Computed values

- zinc-blende Si0.5Ge0.5, -0.8% biaxial strain parallel to (110): GFN1-xTB (tight binding) calculated E_g^dir 1.782 eV
- ordered Ba0.5Ca0.5Hf0.5Zr0.5O3 (Pmmm, no. 47), at a pressure of 9 GPa: PET-MAD-S 1.6 (machine-learned potential) cell volume per atom 13.5 Å3/atom
- CuAu-ordered GaAlN2 (P-4m2), +1% biaxial strain in the (001) plane: HSE06@PBE calculated E_g^dir 3.891 eV
- InAlO3 (P63/mmc), -0.75% biaxial strain in the (0001) plane: LAK hole conductivity effective mass (directional harmonic mean) 1.586 m_0, energy relative to the unstrained structure 1.646 meV atom⁻¹, mean in-plane stress σ_∥ (positive = tensile) -2.625 GPa
- low kalsilite (KAlSiO4), -3% biaxial strain parallel to (11-20): DFT-PBEsol energy relative to the unstrained structure 13.79 meV atom⁻¹, mean in-plane stress σ_∥ (positive = tensile) -4.925 GPa
- LiBiSe2 (R3m): DFT-PBEsol ΔE_f -0.54 eV/atom
- NiCdGa4Bi4 (C222, no. 21): DFT-PBEsol largest Ni–ligand distance in the first coordination shell 2.758 Å
- rutile (titanium dioxide), applied [100]–[001] shear of +1.5%: GLLB-SC calculated E_g^dir 3.811 eV [expt.: unstrained TiO2 (rutile, P42/mnm): smallest direct gap 3.2 eV]
- beryllium (Be) (P63/mmc, no. 194), biaxially strained by +1.6% in the (0001) plane, cell otherwise fixed: DFT-PBEsol lowest zone-center optical phonon frequency (negative if imaginary) 467.9 1/cm
- GaB3N2P2 (P3m1, no. 156): GLLB-SC electron effective mass 0.05 m_0
- sodium oxide (Na2O) (P63/mmc, no. 194): PBE+D4 cell volume per atom 13.4 Å3/atom [expt.: Na2O (Fm-3m): volume 14.25 Å³/atom (diffraction)]
- Mg2TiGeO6 (R3), -0.8% biaxial strain in the (10-10) plane: DFT-PBE lattice parameter c 13.81 Å, crystal density 4.318 g/cc, average nearest-neighbor distance 1.911 Å, shortest Mg nearest-neighbour distance 2.037 Å, largest Mg–ligand distance in the first coordination shell 2.199 Å, lattice strain Δd/d_0 of the (10-10) planes 0.576 %
- InAlP2 (R3m), +2.4% uniaxial strain along [11-20], other dimensions held: r2SCAN+rVV10 electron effective mass 0.37 m_0
- Ga2AlN3 (P3m1, no. 156), +2.4% [11-20] uniaxial strain, lateral dimensions fixed: DFT (LDA) electron effective mass 0.23 m_0
- orthorhombic magnesium metasilicate perovskite, -0.75% [100] uniaxial strain: PET-MAD-S 1.6 (machine-learned potential) energy relative to the unstrained structure 0.673 meV atom⁻¹, σ (uniaxial, tension positive) -3.582 GPa
- BiSb3Se2Te4 (Cm, no. 8), +0.75% [010] uniaxial strain: rev-vdW-DF2 cell volume per atom 32.4 Å3/atom
- WSSe, sheet, +4% uniaxial strain along a shortest lattice vector, other dimensions held: GFN1-xTB (tight binding) (remark: doubtful) hole conductivity effective mass (directional harmonic mean) 0.707 m_0
- CuIn2AsS2 (I-4m2, no. 119), cell parameters taken from CuIn2SbS2: DFT-PBEsol average nearest-neighbor distance 2.492 Å, average As-site bond length (4 nearest neighbors) 2.644 Å
- Nb2Se3 (P21/m, no. 11), -0.5% biaxial strain parallel to (001): GFN1-xTB (tight binding) density of states N(E) averaged over approximately E_F ± 0.2 eV 0.924 states/eV per atom, energy relative to the unstrained structure 0.043 meV atom⁻¹, mean in-plane stress σ_∥ (positive = tensile) -0.408 GPa
- MoSTe (R3m, no. 160): r2SCAN+rVV10 (remark: without LO-TO splitting) highest-frequency Γ mode without LO–TO splitting 415 1/cm
- copper (Cu) (Fm-3m, no. 225): PET-OMat-S (machine-learned potential) ν_H 0.348, polycrystalline longitudinal sound velocity 4.847 km/s, S-wave velocity of the polycrystalline material 2.337 km/s, Debye temperature from elastic constants 343.8 K [expt.: Poisson's ratio 0.35 (annealed), longitudinal speed of sound 5 km/s (298 K), transverse speed of sound 2300 m/s (298 K), Debye temperature 315 K (3-layer polytype, calorimetric, Debye curve matched to heat capacity at half of 3R)]
- W2MoSi6 (C222), +2% biaxial strain in the (001) plane: DFT-PBEsol energy relative to the unstrained structure 13.53 meV atom⁻¹, mean in-plane stress σ_∥ (positive = tensile) 7.908 GPa
- ordered HgS0.6Se0.4 (R3m, no. 160): Stillinger-Weber (force field) Hill-averaged shear modulus G_H 21.81 GPa, Young's modulus (Voigt–Reuss–Hill average) 58.49 GPa, single-crystal elastic constant C11 92.32 GPa, single-crystal elastic constant C12 48.18 GPa, single-crystal elastic constant C13 43.42 GPa, single-crystal elastic constant C33 96.13 GPa
- SiSn (F-43m): GFN1-xTB (tight binding) total-energy difference E − E_P-3m1 128.8 meV atom⁻¹